Benchmark for C6H16N2O6 (P21)

Volume
- calculated, r2SCAN+rVV10: 8 Å³/atom
- lab: 8.25 Å³/atom (293 K, diffraction)